First-principles data

Al8NiTa2Ti (Pmm2) by TASK → mean density of states in a window of roughly ±0.4 eV centred on E_F 0.404 states/eV per atom
ferberite (WFeO4) by MVS → mean density of states in a window of roughly ±0.4 eV centred on E_F 0.461 states/eV per atom, near-E_F spin polarization -99.75 %, largest local magnetic moment (spin contribution) 3.781 Bohr magnetons; vs expt.: ordered moment 4.75 μB (for Fe, at 30 K, by neutron diffraction, on a powder)
MnFe2Pd2Ni7 (Pmm2), +1.5% biaxial strain in the (001) plane by DFT (PBEsol) → mean density of states in a window of roughly ±0.4 eV centred on E_F 0.868 states/eV per atom, near-E_F spin polarization -41.03 %, largest local magnetic moment (spin contribution) 3.370 Bohr magnetons, elastic strain energy 3.831 meV atom⁻¹, direction-averaged in-plane stress σ_ip (positive for tension) 3.515 GPa
Ir2Ru4Nb3Hf3 (P4/mmm), using the Hf3Zr3Ru4Ir2 cell parameters by DFT (r2SCAN) → mean density of states in a window of roughly ±0.4 eV centred on E_F 1.106 states/eV per atom
Sn4NbS6Se4 (P3m1) by r2SCAN+D3(BJ) → mean density of states in a window of roughly ±0.4 eV centred on E_F 0.169 states/eV per atom
Pt2VS6 (R-3), FM by r2SCAN+rVV10 → mean density of states in a window of roughly ±0.4 eV centred on E_F 0.433 states/eV per atom, near-E_F spin polarization 66.10 %, largest local magnetic moment (spin contribution) 1.347 Bohr magnetons
TiPt3TeSe7 (Cm) by r2SCAN+D3(BJ) → mean density of states in a window of roughly ±0.4 eV centred on E_F 0.192 states/eV per atom
RhNiCs2S4 (P2/c) by DFT (PBEsol) → mean density of states in a window of roughly ±0.4 eV centred on E_F 0.410 states/eV per atom, near-E_F spin polarization 41.56 %, largest local magnetic moment (spin contribution) 0.590 Bohr magnetons
Si5Se6 (C2/m) by WC → mean density of states in a window of roughly ±0.4 eV centred on E_F 0.351 states/eV per atom
HgCu2SiSe2Te2 (Fmm2) by PBEsol+D3 → mean density of states in a window of roughly ±0.4 eV centred on E_F 0.201 states/eV per atom
Fe3AlSiGe (P4/mmm) by AM05 → mean density of states in a window of roughly ±0.4 eV centred on E_F 0.679 states/eV per atom
ordered In2Se0.5S0.5 (R-3m), pressure: 1 GPa by AM05 → mean density of states in a window of roughly ±0.4 eV centred on E_F 0.344 states/eV per atom
Co8Li3ZnGe4 (I4/mmm) by DFT (PBEsol) → mean density of states in a window of roughly ±0.4 eV centred on E_F 0.664 states/eV per atom, Voigt–Reuss–Hill shear modulus 85.59 GPa, isotropic Young's modulus in the Voigt–Reuss–Hill (VRH) scheme 213.0 GPa, elastic stiffness coefficient c11 248.0 GPa, elastic stiffness coefficient c12 127.1 GPa, elastic stiffness coefficient c13 84.34 GPa
HfGd3O (P-4m2) by HSEsol → mean density of states in a window of roughly ±0.4 eV centred on E_F 0.650 states/eV per atom, largest local magnetic moment (spin contribution) 7.128 Bohr magnetons
AlB2-type MnB2 (P6/mmm) by SCAN → mean density of states in a window of roughly ±0.4 eV centred on E_F 0.146 states/eV per atom, largest local magnetic moment (spin contribution) 3.056 Bohr magnetons; vs expt.: ordered moment 2.6 μB (for Mn, 77 K)
Zn2PdAgTi8 (I4/mmm), +1% strain along [001], no Poisson relaxation by hybrid DFT (HSE06) → mean density of states in a window of roughly ±0.4 eV centred on E_F 0.436 states/eV per atom
ordered Ba0.5Ca0.5ZnSn (Imm2), pressure: 2 GPa by optPBE-vdW → mean density of states in a window of roughly ±0.4 eV centred on E_F 0.312 states/eV per atom
AlNi3U2 (P6_3/mmc), uniaxial [11-20] strain of +2.4% by DFT-LDA → mean density of states in a window of roughly ±0.4 eV centred on E_F 1.922 states/eV per atom, near-E_F spin polarization 12.39 %, largest local magnetic moment (spin contribution) 0.609 Bohr magnetons
Mn2Li5Ga (Pbam), on the lattice of Mn2Ag5Ga by DFT (r2SCAN) → mean density of states in a window of roughly ±0.4 eV centred on E_F 0.428 states/eV per atom, largest local magnetic moment (spin contribution) 4.268 Bohr magnetons
ordered Ga0.5Al0.5As0.125P0.125Sb0.75 (Cm) by WC → mean density of states in a window of roughly ±0.4 eV centred on E_F 0.060 states/eV per atom
Ta8CP3 (P422) by GAM → mean density of states in a window of roughly ±0.4 eV centred on E_F 0.536 states/eV per atom
Ir13Fe3 (Amm2) by hybrid DFT (HSE06) → mean density of states in a window of roughly ±0.4 eV centred on E_F 0.589 states/eV per atom, near-E_F spin polarization -1.53 %, largest local magnetic moment (spin contribution) 3.634 Bohr magnetons
TiMnAgS4 (Imma), (001)-plane biaxial strain: +3%, cell clamped out of plane by DFT (PBEsol) → mean density of states in a window of roughly ±0.4 eV centred on E_F 0.452 states/eV per atom, largest local magnetic moment (spin contribution) 3.298 Bohr magnetons, elastic strain energy 16.49 meV atom⁻¹, direction-averaged in-plane stress σ_ip (positive for tension) 4.583 GPa
RuTi15 (Pm-3m) by SG4 → mean density of states in a window of roughly ±0.4 eV centred on E_F 1.777 states/eV per atom